InTiNi₂ in Fm-3m, no. 225; revTPSS; formation energy per atom: -0.38 eV/atom; vs experiment: formation enthalpy -0.2954 eV/atom (298 K, direct reaction calorimetry)
HfAlN₂ in P4/mmm, no. 123; r²SCAN; formation energy per atom: -1.30 eV/atom